DFT results

* BaSr₂Ag₃O₆ [C2/m]: HSE06 theoretical energy band gap 0.00 eV
* Li₂MgCl₂Br₂ [Cmmm]: PBEsol E_f -1.79 eV atom⁻¹
* LaInGeN₂O₂ [P3m1]: rSCAN (remark: doubtful: it includes the strain energy of another functional's geometry) E_f -1.06 eV atom⁻¹
* Ba3Sc2HfO9 [P-3m1], +1% biaxial strain in the (0001) plane: WC theoretical energy band gap 0.00 eV
* Al₆BAs₇ [R3m]: r2SCAN reciprocal of the direction-averaged inverse hole effective mass 0.229 m0
* Re₂Pt₂Se₅Te₃ [P3m1]: HSE06 DOS within ~0.4 eV of E_F 0.264 states/eV per atom, near-E_F spin polarization -23.78 %
* Hf3Ga2 [P4/mbm], on the lattice of Hf3Si2: MS-B86bl DOS within ~0.2 eV of E_F 1.007 states/eV per atom
* A15 Mo3Si [Pm-3n], -4.5% uniaxial strain along [001]: r2SCAN E_strain 46.49 meV/atom, axial stress under uniaxial loading (tensile positive) -23.41 GPa
* Pd₅Al [Cmmm]: PBEsol atomic volume 14.3 Å³ per atom
* Ga₅AlP₂As₄ [Pmm2], sheared by +3.6% between the [010] and [001] axes: SCAN (remark: doubtful) m_e* 0.18 m0
* K₂CaPbI₆ [Fm3̄m]: PBEsol+D3(BJ) (remark: doubtful) reciprocal of the direction-averaged inverse hole effective mass 1.087 m0
* Au₃Bi₃Te₅Se [Cm], using the In₃Bi₃Te₅Se cell parameters: HSE06 theoretical smallest direct gap 1.293 eV
* MgZnSiAl₂ [I4mm]: PET-OMAD-S (machine-learned potential) atomic volume 17.6 Å³ per atom
* TiTa₂CoAl₈ [Pmm2]: PBEsol DOS within ~0.4 eV of E_F 0.522 states/eV per atom
* Sc₃Ag₃VTe₈ [R3̄m]: PET-OMat-S (machine-learned potential) atomic volume 28.0 Å³ per atom
* MgSn₂CdTe₄ [P2/m]: PBEsol theoretical energy band gap 0.00 eV
* Ag3TiF7 [R3m]: BEEF-vdW photon energy at which the absorption coefficient reaches 10 μm⁻¹ 2.547 eV, reflectance R at λ = 589 nm 13.95 %, RI at 589 nm 2.189, imaginary part of the refractive index at 589 nm 0.066, RI at 193 nm 1.898, imaginary part of the refractive index at 193 nm 0.649
* Zr₄PtIn₂Ga [P4mm]: HSE06 (remark: doubtful: it includes the strain energy of another functional's geometry) total energy with respect to the I4/mmm-ordered phase -14.24 meV/atom
* HfSiO₄ [F4̄3m], +2.4% [110] uniaxial strain: PBEsol lowest zone-center optical phonon frequency (negative if imaginary) 48.18 1/cm, relative permittivity ε_r (electronic contribution, averaged over directions) 2.259, static refractive index n(0) averaged over directions 1.503; vs observed: unstrained HfSiO4 (phase not stated): electronic permittivity = 3.8
* Rb₂ZrI₃Br₃ [R3̄m], at a pressure of 1 GPa: HSE06 atomic volume 38.0 Å³ per atom
* Y₃P₂ [R3̄m]: OFR2 atomic volume 25.7 Å³ per atom
* In₅GaP₄Sb₂ [Cm], +1.6% (001) biaxial strain, out-of-plane dimension fixed: r2SCAN mean distance to the closest neighbouring atom 2.570 Å, d_min(Ga–first shell) 2.380 Å, first-shell Ga bond distance (max.) 2.664 Å
* Pb₂FeTaO₆ [Pmm2], +2% [001] uniaxial strain: r2SCAN (remark: not the ground state) unit-cell edge length a 3.942 Å, length of lattice vector b 8.000 Å, unit-cell parameter c 4.216 Å, volumetric mass density 9.334 g/cm3, mean distance to the closest neighbouring atom 2.013 Å, d_min(Pb–first shell) 2.376 Å
* BaSn₃O₄ [P6̄2c]: PBEsol+D3(BJ) (remark: doubtful: it includes the strain energy of another functional's geometry) E_f -1.82 eV atom⁻¹
* Hf2CrMn [Fm-3m]: LDA theoretical energy band gap 0.00 eV
* Ge₇Si [P4̄m2], -2.4% (001) biaxial strain, out-of-plane dimension fixed: GFN1-xTB (tight binding) E_strain 14.86 meV/atom, mean biaxial stress (tension positive) -4.307 GPa
* Hf3Fe4Al [R-3m]: LAK (remark: doubtful: it includes the strain energy of another functional's geometry) E_f 0.07 eV atom⁻¹
* Sr₂CoWO₆ [Fm3̄m], (001) in-plane biaxial strain of +1.6%: WC theoretical energy band gap 0.00 eV
* cristobalite-type PNO [I2₁2₁2₁]: DD-r2SCANH theoretical smallest direct gap 9.029 eV
* TaNbCo₃Ni₃ [Amm2]: r2SCAN DOS within ~0.2 eV of E_F 0.543 states/eV per atom, near-E_F spin polarization -20.42 %, Hill shear modulus 97.11 GPa, E_VRH 252.0 GPa, largest on-site spin moment 1.080 μB, Poisson's ratio ν_H in the Hill approximation 0.297
* quaternary Heusler CrFeCoGe [F-43m], +1.6% biaxial strain in the (001) plane, other dimensions held: PBEsol total magnetic moment per atom 0.75 μB/atom; vs observed: unstrained CrFeCoGe (F-43m): saturation moment per atom = 0.75 μB (polycrystal, 5 K, M(H) in a PPMS)
* RePtS₂Se₂ [Cm], using the TaPtS₂Se₂ cell parameters: HSE06+D3(BJ) DOS within ~0.2 eV of E_F 0.454 states/eV per atom